First-principles data

Within r2SCAN, a sheet of 1T-hafnium diselenide (space group P-3m1) (2-layer-thick film) is found to have an E_vac − E_VBM of 5.80 eV.

A sheet of WMoS2Se2 (space group Pm) (3 layers) was studied in optB88-vdW, where its E_vac − E_VBM equals 5.26 eV.

Within r2SCAN, a (11-20) slab of SnGe2SeTe2 (space group P3m1) (8.4 Å thick layer) is found to have an E_vac − E_VBM of 4.99 eV.

Within LDA, a sheet of rhombohedral tungsten disulfide (1L nanosheet) is found to have an E_vac − E_VBM of 5.94 eV. When WS2 (R3m) is measured, the ionisation energy is 5.74 eV (film, 1 layer).

A (0001) slab of β-silicon nitride (space group P6_3/m) (4.4 Å thick layer) was studied in HSE06@PBE, where its E_vac − E_VBM equals 6.74 eV.

Within r2SCAN, the (11-20) surface of AgGaNBr (space group R3m) (10.0 Å film) is found to have an E_vac − E_VBM of 6.38 eV.

Within LDA, a sheet of silver nitrite (space group Imm2) (1L nanosheet) is found to have an E_vac − E_VBM of 6.42 eV.

Within r2SCAN, a (11-20) slab of Ga2BSbAs2 (space group P3m1) (5.8 Å thick layer) is found to have an E_vac − E_VBM of 5.15 eV.

A (110) slab of α-cesium chloride (space group Pm-3m) (11.2 Å thick layer) was studied in PBE+D4, where its E_vac − E_VBM equals 5.38 eV. In the lab, CsCl (Pm-3m) shows an ionisation energy of 7.71 eV (photoelectric threshold).

A (010) slab of HZO (space group P2_1/m) (7.1 Å thick layer) was studied in HSE06@PBE, where its E_vac − E_VBM equals 7.01 eV.

A sheet of SrH4O3 (space group Pmc2_1) (1L nanosheet) was studied in PBE+D3(BJ), where its E_vac − E_VBM equals 5.75 eV.

Within LDA, a sheet of BiSbSeTe2 (space group R3m) (1L nanosheet) (remark: doubtful) is found to have an E_vac − E_VBM of 5.20 eV.

Within MS2, a sheet of germanium selenide is found to have an E_vac − E_VBM of 4.51 eV.

A (11-20) slab of InGaAlAs3 (space group P3m1) (8.2 Å thick layer) was studied in LDA, where its E_vac − E_VBM equals 5.30 eV.

A (11-20) slab of CdZnTe2 (space group R3m) (9.0 Å thick layer) was studied in PBE, where its E_vac − E_VBM equals 5.29 eV.

Within PBE, a (11-20) slab of Mg3ZnO4 (space group P3m1) (4.9 Å thick layer) is found to have an E_vac − E_VBM of 5.35 eV.

Within r2SCAN, the (110) surface of zinc-blende HgSe (space group F-43m) (8.7 Å film) is found to have an E_vac − E_VBM of 5.54 eV. In experiments on HgSe (F-43m), the ionisation energy is 5.8 eV (photoelectric threshold).

The (100) surface of TiSnO4 (space group Pmn21) (4.6 Å film) was studied in PBEsol+U, where its E_vac − E_VBM equals 5.86 eV.

Within PBE0@PBE, a neutral selenium-site vacancy (V(Se)) (site 2 of 4) in a sheet of GeSb2Se4 (28-atom host supercell) (remark: doubtful) is found to have an E_vac − E_VBM of 5.24 eV.

A sheet of PdPtCl4 (space group Pc) (2 layers) was studied in LDA, where its E_vac − E_VBM equals 6.53 eV.

Within PBE, a (100) slab of hafnium titanate (space group P2_1) (9.7 Å thick layer) is found to have an E_vac − E_VBM of 7.30 eV.

A (001) slab of YSc4N5 (space group I4/m) (9.2 Å thick layer) was studied in PBE, where its E_vac − E_VBM equals 3.38 eV.

Within PW91, a (10-10) slab of wurtzite indium antimonide (8.0 Å thick layer) is found to have an E_vac − E_VBM of 4.48 eV. Experimentally, InSb (F-43m) has an ionisation energy of 4.77 eV.

Within rSCAN, a (0001) film of silica (t ≈ 7 Å, outermost O atoms replaced with S) is found to have an E_vac − E_VBM of 7.51 eV.

Within LDA, a (100) film of zirconia (thickness t ≈ 8 Å) is found to have an E_vac − E_VBM of 7.64 eV.

Within PBEsol, a (11-20) slab of GeSi5 (space group P3m1) (H-terminated 3.9 Å slab) is found to have an E_vac − E_VBM of 5.04 eV.

A sheet of germanium telluride was studied in HSE06, where its E_vac − E_VBM equals 4.55 eV.

A (010) slab of SnSi2CGe2 (space group Cm) (3.7 Å thick layer) was studied in LDA, where its E_vac − E_VBM equals 4.94 eV.

The (100) surface of Ga5NP3As (space group Imm2) (3.8 Å film) was studied in r2SCAN+D4, where its E_vac − E_VBM equals 5.18 eV.

Within PBE, a sheet of gallium selenide is found to have an E_vac − E_VBM of 5.59 eV.

A sheet of Ge2SbBiSe5 (space group P3m1) (1L nanosheet) was studied in PBEsol (remark: doubtful), where its E_vac − E_VBM equals 5.38 eV.

A (010) slab of Ge2N2O (space group Cmc2_1) (11.6 Å thick layer) was studied in PBEsol, where its E_vac − E_VBM equals 6.67 eV.